First-principles data

1. B19 RhMo: isotropic Eliashberg theory in PBEsol isotropic Eliashberg T_c 1.6 K; vs lab value: RhMo (A3, P63/mmc): superconducting temperature = 1.97 K
2. CoAl5B6O18 (No. 147), temperature: 300, mass of: Co, mass: 27.0: Boltzmann equation in PET-MAD, on a structure that the potential relaxed and DFT didn't, with Co's mass set to 27 relative contribution of four-phonon processes to the scattering of heat-carrying modes at 300 K, from the Boltzmann transport equation with a machine-learned potential and one element's atomic mass modified 2.4 %, phonon mean free path at 50% cumulative lattice thermal conductivity at 300 K (BTE, machine-learning potential, one element's mass changed) 44.1 nm, lattice thermal conductivity along the a axis at 300 K from the Boltzmann transport equation using a machine learning interatomic potential, with the mass of one element altered 37.66 W/(m·K), MLIP-based phonon thermal conductivity in the b direction at 300 K from Boltzmann transport theory with one element's mass artificially altered 37.66 W/(m·K), κ_lat,c (300 K, BTE, ML potential, mass substitution on one element) 37.36 W/(m·K)
3. WInN2 (No. 194): GGA-PBEsol atomic volume 12.1 Å³ per atom
4. Zn2Hg (No. 227): r2SCAN+rVV10 E_f 0.12 eV/atom
5. Pb3As4O9(12-32) (No. 160): r2SCAN meta-GGA E_surf 0.41 J m⁻²
6. AgScS2 (I41/amd), (101) surface: r2SCAN meta-GGA E_surf 0.37 J m⁻²
7. SbICl2 (No. 11): HSE06+D3 atomic volume 31.1 Å³ per atom
8. TiZrIn4Se10 (No. 1): HSE06 hybrid DFT calculated band gap E_g 1.11 eV
9. ZrSc2S5(1 0 0) (No. 12): r2SCAN meta-GGA ionisation energy 6.42 eV
10. Rb2HgGeTe4 (C2/c), temperature: 300: Boltzmann equation in PET-MAD, on a structure that the potential relaxed and DFT didn't MLIP-predicted mean relative line width of the phonon modes at 300 K from the Peierls-Boltzmann equation 10.70 %
11. InO4N (No. 148), carriers: electrons: HSE06 hybrid DFT HSE06 electron effective mass along the lightest direction 0.42 m0, largest principal electron effective mass (HSE06) 1.10 m0, m*_DOS,e (HSE06) 0.75 m0, assured electron density-of-states effective mass (HSE06) 0.75 m0, electron complexity factor (HSE06) 1.1, assured electron complexity factor (HSE06) 1.1
12. ordered W0.5Mo0.5Se2 (No. 187): HSE06 hybrid DFT calculated direct band gap 1.66 eV; vs lab value: W0.5Mo0.5Se2 (alloy, P63/mmc): smallest direct gap = 1.56 eV (optical absorption at room temperature)